Computed values

According to rSCAN, Cu2BeGeTe4 (I-4) has a computed VBM–CBM gap of 0.26 eV.

According to SCAN, intermetallic Nb5Ru (P4/mmm) has a mean density of states in a window of roughly ±0.2 eV centred on EF of 0.727 states/eV per atom.

At the optB88-vdW level, the gold tantalum telluride Au3TaTe4 (P-42m) ((001) biaxial strain, ε∥ = +2%, ε⊥ = 0) shows a mean density of states in a window of roughly ±0.2 eV centred on EF of 0.107 states/eV per atom.

At the DFT (LDA) level, ordered Sc0.5In0.5N (R-3m) (at the lattice parameters of YScN2) shows a computed smallest valence-to-conduction band gap at the same k-point of 1.781 eV.

At the SevenNet-l3i5 (machine-learned potential) level, intermetallic MnFeIn (Pnma) (remark: doubtful: it relaxed to a cell whose proportions differ from the given one's by over 8%) shows an arithmetic mean of the Voigt and Reuss shear moduli of 29.75 GPa, a modulus of elasticity (Hill average) of 79.65 GPa, a Voigt-Reuss-Hill Poisson ratio ν_VRH of 0.339, an aggregate compressional wave velocity VP of 3.910 km/s, a transverse wave speed cT in a polycrystalline solid of 1.932 km/s and a Debye temperature ΘD from the average sound velocity of 258.1 K.

According to DFT (LDA), scheelite-type NaO4I (I41/a) has a volume of 13.0 A^3/atom. In the lab, it shows a volume of 14.18 Å³/atom (diffraction).

At the hybrid DFT (HSE06) level, InAlPAs (P3m1) shows a computed smallest valence-to-conduction band gap at the same k-point of 1.622 eV and a directionally averaged hole effective mass (harmonic mean) of 0.239 mₑ.

According to HISS, C5H5NS3 (P-1) has an electron effective mass m* of 1.02 mₑ.